trigonal Hf$_2$CN (P$\bar{3}$m1, trigonal) by DFT-PBE -> atomic volume 12.2 Å³ per atom
TlS (I4/mcm) by DFT-PBE (remark: doubtful) -> mean density of states in a window of roughly ±0.4 eV centred on E$_F$ 0.255 states/eV per atom
SiC (F-43m), on the lattice of GeC by DFT-r2SCAN -> shear modulus (VRH average) 164.7 GPa, Young's modulus (Voigt–Reuss–Hill average) 339.4 GPa, elastic modulus C$_{11}$ 296.1 GPa, elastic modulus C$_{12}$ 32.79 GPa, elastic modulus C$_{44}$ 191.2 GPa [measured: unstrained SiC (F-43m): Young's modulus 414 GPa (polycrystal, chemically vapor deposited, fully dense); unstrained SiC (cubic, F-43m): C11 390 GPa; unstrained SiC (zinc blende (3C, beta), F-43m): C12 142 GPa (quoted earlier experiment); unstrained SiC (β (zincblende), F-43m): C44 252 GPa; unstrained SiC (β, F-43m): shear modulus 191 GPa]
orthorhombic Sr$_3$Ca$_3$Au$_2$ZnHg (Amm2, orthorhombic), -2.4% biaxial strain in the (001) plane by PET-OMAD-S (machine-learned potential) -> ΔE vs. the undeformed cell 5.541 meV per atom, average in-plane stress (tensile positive) -1.229 GPa
rhombohedral Hf$_3$ZrMoWN$_6$ (R3, rhombohedral) by DFT-PBEsol -> mean density of states in a window of roughly ±0.4 eV centred on E$_F$ 0.399 states/eV per atom
tetragonal LaHgAl$_3$ (I4mm, tetragonal) by AM05 (remark: without LO-TO splitting) -> highest Γ-point phonon frequency 360 cm⁻¹
cubic MnPtAs (F$\bar{4}$3m, cubic), spins alternating (001) planes by DFT-PBE -> mean density of states in a window of roughly ±0.4 eV centred on E$_F$ 0.474 states/eV per atom, highest spin magnetic moment among all atomic sites 3.768 Bohr magnetons
Ga4P3Sb (Amm2), +1% uniaxial strain along [100] by LAK -> calculated bandgap energy 0.57 eV